crystal	space group	system	experiment	theory	volume per atom [A^3/atom]
BaPbBiSbO₆	P2₁, #4	-	-	DFT-r2SCAN	15.9
InAlF₆	P2₁/c, #14	non-spin-polarized	-	r²SCAN+rVV10	12.4
NaLaBiSb₃O₁₁	P23, #195	-	-	DFT-r2SCAN	12.8
NaCuNb2S4	P21/m	-	-	DFT-r2SCAN	17.9
Hf₂NiGe₂PS	P4/nmm, #129	-	-	DFT-r2SCAN	16.0
CsNdTe₂	P6₃/mmc, #194	-	CsNdTe2 (R-3m): volume 40.78 Å³/atom (diffraction)	vdW-DF-cx	40.1
LaWSbO₆	Pna2₁, #33	-	-	DFT-r2SCAN	15.4
Cu₂₉Se₁₆	Pm, #6	-	-	DFT-r2SCAN	17.0
Zn₄As₂Se	I-42d, #122	-	-	r²SCAN+rVV10	24.7
CoThN	P4₂/mmc, #131	-	-	DFT-r2SCAN	16.0
ZrO	C2/m, #12	-	ZrO (Fm-3m): volume 12.33 Å³/atom (diffraction)	DFT-r2SCAN	13.7
Sr3AsN	Pnma	-	-	DFT-r2SCAN	26.4
Ba₂SiSe₄	Pnma, #62	-	-	r²SCAN+rVV10	29.6
ScSnSbO₆	P4₂nm, #102	-	-	DFT-r2SCAN	11.9
ScTi₃Pt₃AuGe₄	Pmm2, #25	-	-	DFT-r2SCAN	18.2
Sc₂Zr₂C₃Cl₂	P-3m1, #164	-	-	r²SCAN+rVV10	15.6